Formula & Space group & Case & Method & Remark & Result & measured \\
\hline
GaCoF$_{6}$ & R$\bar{3}$ & constrained to the CrCoF$_{6}$ lattice & DFT-HSE06 & - & max. atomic spin moment m$_{s}$ 3.345 μB & - \\
BaMoSe$_{3}$ & P6$_{3}$/mmc & under 2 GPa & DFT-HSE06 & - & max. atomic spin moment m$_{s}$ 1.513 μB & - \\
K$_{2}$BaMnV$_{2}$O$_{8}$ & P$\bar{3}$m1 & +1% biaxial strain parallel to (11$\bar{2}$0) & DFT-r2SCAN & - & max. atomic spin moment m$_{s}$ 4.466 μB; E(ε) − E(0) 1.119 meV atom⁻¹; average in-plane stress (σ$_{xx}$ + σ$_{yy}$)/2 (tensile > 0) 1.400 GPa & - \\
CsNiF3 & Pm-3m & - & DFT-HSE06 & not the ground state & max. atomic spin moment m$_{s}$ 1.838 μB & CsNiF3 (P63/mmc): ordered moment 2.26 μB (for Ni, neutron diffraction) \\
BaLaFeAsO$_{6}$ & Cm & - & DFT-r2SCAN & - & max. atomic spin moment m$_{s}$ 3.605 μB & - \\
Ba$_{2}$ScFeO$_{6}$ & P4/mmm & up-up-down spin configuration & BLYP & - & max. atomic spin moment m$_{s}$ 2.570 μB & - \\
SrMg2NiF8 & P2/m & spins parallel & DFT-HSE06 & - & max. atomic spin moment m$_{s}$ 1.767 μB & - \\
CoNiZnO4 & Imma & - & DFT-HSE06 & - & max. atomic spin moment m$_{s}$ 0.891 μB & - \\
Na$_{2}$CuF$_{4}$ & P2$_{1}$/c & +1.2% biaxial strain parallel to (010) & DFT-HSE06 & - & max. atomic spin moment m$_{s}$ 0.811 μB & - \\
AgTlCoCl$_{4}$ & I$\bar{4}$ & up-up-down spin configuration & DFT-PBEsol & - & max. atomic spin moment m$_{s}$ 2.374 μB; E − E(parallel-spin start) 2.380 meV per Co atom & - \\
NpOI & P4/nmm & - & DFT (LDA) & - & max. atomic spin moment m$_{s}$ 3.625 μB & - \\
MnAgIn2Te4 & I-42m & +3% biaxial strain in the (001) plane, other dimensions held & HSEsol & - & max. atomic spin moment m$_{s}$ 4.480 μB & - \\